Simulation summary

Within DFT (PBEsol), a neutral Si vacancy (site 6 of 6) in GeC3Si6 (space group Cm) (30-atom cell) is found to have a largest displacement of a host atom of 0.417 Å.
A15 Ta$_3$Au was studied in RPBE (remark: doubtful), where its density of states within about 0.4 eV of the Fermi energy equals 1.090 states/eV per atom.
Within DFT (PBEsol), the (110) YSc$_2$N$_3$ surface (space group I4/mmm) (t$_{film}$ = 9.3 Å) is found to have a mean NN distance of 2.205 Å, a height difference between the highest and lowest nuclei in the film of 7.131 Å and a closest atom–atom distance of 2.142 Å.
Within DFT (PBEsol), neutral Al on the Cu site in PtCuAl$_4$ (space group I422) (simulation box of 24 atoms) is found to have a density of states within about 0.4 eV of the Fermi energy of 0.360 states/eV per atom.
Within SevenNet-0 (machine-learned potential), A15 Nb3Ga (space group Pm-3n) is found to have an average volume per atom of 17.5 Å³/atom. As measured, it has a volume of 17.21 Å³/atom (diffraction).
Within DFT (PBEsol), a film with its surfaces parallel to the (010) planes of PdNiSi$_2$ (~12 Å thick, indexed on the ordered crystal's axes, outermost Pd replaced by Ru) is found to have a density of states within about 0.2 eV of the Fermi energy of 0.388 states/eV per atom.
Within PET-MAD-S 1.6 (machine-learned potential), the (11-20) ScVC$_2$ surface (space group R-3m) (t$_{film}$ = 4.6 Å) is found to have a γ$_{surf}$ of 2.98 J m-2.
hafnium oxide (space group Pbca) was studied in HSE06 hybrid DFT, where its calculated widest band gap in the vicinity of the Fermi level equals 5.592 eV and its calculated occupied-unoccupied gap equals 5.592 eV. Experiment gives HfO2 (monoclinic, P21/c) a band gap of 5.7 eV.